Calculated properties

crystal & space group & case & method & remark & result & expt. \\
\hline
NbPtTa4 & Amm2, No. 38 & - & GGA-PBEsol & - & calculated band gap 0.00 eV & - \\
La2AgCu3Al4 & P-4m2 & neutral Al vacancy (site 3 of 3), 30-atom cell & r2SCAN+SOC & - & density of states within about 0.4 eV of the Fermi level 0.592 states/eV per atom & - \\
Ti3Mo2Pt & Cmmm & (010) surface, 13.2 Å film & HSE06 hybrid DFT & doubtful: it includes the strain energy of another functional's geometry & surface energy 2.35 J/m² & - \\
Ni2In-type AlZr2 & - & - & GGA-PBEsol & - & volume 20.0 Å³ per atom & - \\
TiNbMo6 & P4/mmm & - & r2SCAN meta-GGA & - & density of states within about 0.4 eV of the Fermi level 0.626 states/eV per atom & - \\
Ba3MnO9Sb2 & P-3m1, No. 164 & - & HSEsol & - & largest spin moment on one atom 4.516 μB & Ba3MnO9Sb2 (C2/c): ordered moment 4.08 μB (for Mn, 2.3 K, powder neutron diffraction) \\
mercuric sulfide(0 0 1) & P4_2/mnm, No. 136 & film 12.5 angstroms in thickness & HSEsol+SOC & - & calculated smallest direct gap 1.225 eV & bulk HgS (red HgS, P3121): band gap 2.1 eV \\
GaIr2Zn & P4/mmm, No. 123 & neutral vacancy on the Ga sublattice, 32 atoms per supercell, pure elements as reference & GGA-PBEsol & doubtful & defect formation energy 3.23 eV & - \\
AlGaScZn & Pmmm, No. 47 & Hf at the Sc position, on 1 of 8 sublattice sites & r2SCAN meta-GGA & - & lattice constant a 4.017 Å; lattice constant b 4.026 Å; lattice constant c 4.083 Å; mean distance from the doped site to its 12 nearest neighbours 2.860 Å; change in volume per atom -0.351 % & - \\
La2NiSb(0 1 0) & Pnma, No. 62 & film 11.2 angstroms in thickness & r2SCAN+rVV10 & - & surface energy 1.25 J/m² & - \\
IrRh2 & - & slab model of the (001) surface, approx. thickness 11 Å, Pt instead of the outermost Ir & GGA-PBEsol & - & density of states within about 0.2 eV of the Fermi level 1.308 states/eV per atom & - \\
Co2FePt(1 0 0) & I-4m2, No. 119 & film 3.6 angstroms in thickness & r2SCAN meta-GGA & - & work function 4.57 eV & - \\
Nb2W3Mo4 & P-3m1 & (11-20) surface, 8.9 Å film & r2SCAN meta-GGA & - & mean distance to the nearest neighbour 2.665 Å; distance between the film's outermost nuclei 6.780 Å; shortest distance between two atoms 2.624 Å & - \\
ordered SrPbSTe0.25Se0.75 & R3m, No. 160 & - & GGA-PBEsol & - & mean electron mass 0.22 electron masses & - \\
calcium nitride chloride(11-20) & P6_3/mmc, No. 194 & film 9.0 angstroms in thickness & MACE-MPA-0 (machine-learned potential) & - & surface energy 0.88 J/m² & - \\
MnMoNiPt & Pmmm, No. 47 & - & vdW-DF2 & doubtful & net moment 0.26 μB per atom & - \\